Calculated properties

optB86b-vdW gives ordered Hf₀.₅Zr₀.₅W₀.₅Mo₁.₅ (R3m, No. 160) (+3% equibiaxial strain in (0001)) an average DOS within approximately ±0.2 eV of the Fermi level of 0.530 states/eV per atom.
PET-OMAD-S (machine-learned potential) predicts that Au2 Sr1 (P6/mmm, No. 191) (-1% equibiaxial strain in (0001)) has a V/N of 24.3 Å³/atom. Experiment gives unstrained Au2 Sr1 (Imma) a volume of 24.15 Å³/atom (diffraction).
DFT (PBE) gives Au2 Br3 Rb1 (Cmcm, No. 63) a formation energy per atom of -0.64 eV per atom.
DFT (PBEsol) predicts that ordered Mg₀.₅Zn₀.₅Te (Cm, No. 8) has a V/N of 30.5 Å³/atom.
DFT (PBE) gives Pb4Al2TaNbO12 (I4/mmm) (remark: doubtful) a conduction-band effective mass of 0.44 m_0.
DFT (PBEsol) gives ordered AgTa₀.₅Nb₀.₅O₃ (R3, No. 146) (+2.4% equibiaxial strain in (0001)) a m_h* (harmonic average over directions) of 2.158 m_0, an E_strain of 9.225 meV per atom and an average in-plane stress (tensile positive) of 5.204 GPa.
PET-OMAD-S (machine-learned potential) gives Ge2 Ta1 (I4/mmm, No. 139) (under 3 GPa) a frequency of the lowest Γ-point optical mode (negative values denote imaginary frequencies) of 163.8 1/cm.
DFT (PBE) predicts that Hg3Zn (Pm-3m) has a calculated E_g of 0.00 eV.
rev-vdW-DF2 predicts that ordered Sc₀.₇₅In₀.₂₅N (C2/m, No. 12) has a formation energy per atom of -1.58 eV per atom.
DFT (PBEsol) predicts that rock-salt LiBr has a V/N of 19.8 Å³/atom. Experiment gives LiBr (Fm-3m) a volume of 20.81 Å³/atom (diffraction).
SCAN predicts that ZrRuBi (P-62m) (at 8 GPa) has an average DOS within approximately ±0.2 eV of the Fermi level of 0.592 states/eV per atom.
DFT (PBE) gives ordered ZnS₀.₅Se₀.₅ (P3m1, No. 156) (under 2 GPa) a V/N of 21.2 Å³/atom.